Computed values

Compound & Space group & System & experimental value & Functional & Remark & Result \\
\hline
BiKSTe & R3m & - & - & GGA-PBEsol & - & heat of formation -0.71 eV/atom \\
BrCl$_{5}$Fr$_{2}$Mn$_{2}$ & Amm2 & uniaxially strained by +2.4% along [100] & - & HSE & not the ground state & a-axis length 6.539 Å; cell length b 7.590 Å; c lattice constant 13.10 Å; density 4.155 g cm⁻³; avg. NN distance r$_{NN}$ 2.815 Å; d$_{min}$(Br–first shell) 2.731 Å \\
H$_{2}$La$_{2}$SeTe & P$\bar{6}$m2 & cell parameters taken from Lu$_{2}$TeSeH$_{2}$ & - & DFT-LDA & - & theoretical band gap E$_{g}$ 1.13 eV \\
CaPtSiGe2 & I4mm & -1.2% biaxial strain in the (110) plane & - & GGA-PBEsol & - & min. optical phonon freq. at Γ (imag. as negative) 101.5 1/cm \\
zinc(II) sulfide & P3m1 & biaxially strained by +2% in the (10$\bar{1}$0) plane & unstrained ZnS (16-layer polytype, P63mc): volume 19.78 Å³/atom (diffraction) & r²SCAN & - & volume per atom 20.0 A^3/atom \\
BaIn$_{2}$O$_{2}$ & I4$_{1}$/amd & cell parameters taken from BaAu$_{2}$O$_{2}$ & - & MACE-MPA-0 (machine-learned potential) & without LO-TO splitting & ω$_{max}$(Γ) 471 1/cm \\
RuTi$_{2}$Zr & P4mm & - & - & GGA-PBEsol & - & single-crystal elastic constant C13 106.6 GPa; single-crystal elastic constant C33 187.7 GPa; single-crystal elastic constant C44 63.37 GPa; isotropically averaged Drude plasma energy 4.361 eV; bare in-plane plasma frequency ω$_{p}$,ab 4.697 eV; intraband plasma frequency ω$_{p}$ (E ∥ c) 3.597 eV \\
IrNaS$_{2}$ & P$\bar{3}$m1 & - & - & HSE & - & heat of formation -0.87 eV/atom \\
RhSr$_{2}$ & Fm$\bar{3}$m & - & - & optPBE-vdW & - & volume per atom 33.0 A^3/atom \\
matlockite-type BaClF & - & +1.2% shear, axes [001] and [110] & - & vdW-DF-cx & - & strain energy 0.192 meV per atom; σ$_{shear}$ 0.226 GPa \\
NaRhSe2 & P-3m1 & - & - & r²SCAN & - & heat of formation -0.86 eV/atom \\
HfCr2N & P4/nmm & - & - & MACE-MPA-0 (machine-learned potential) & - & min. optical phonon freq. at Γ (imag. as negative) 94.66 1/cm \\
Al$_{4}$Hf$_{2}$La & I4/mmm & - & - & TPSS & - & heat of formation -0.35 eV/atom \\
NbPt$_{4}$Zn$_{3}$ & I4/mmm & - & - & RPA@r²SCAN & - & heat of formation -0.50 eV/atom \\
BaNiO8Si2Sr2 & P-3m1, No. 164 & - & - & rigid-ion Morse (force field) & - & volume per atom 13.5 A^3/atom \\
AlAs$_{2}$B$_{3}$P$_{2}$ & P3m1 & biaxially strained by -2% in the (0001) plane & - & PET-OMat-S (machine-learned potential) & without LO-TO splitting & ω$_{max}$(Γ) 733 1/cm \\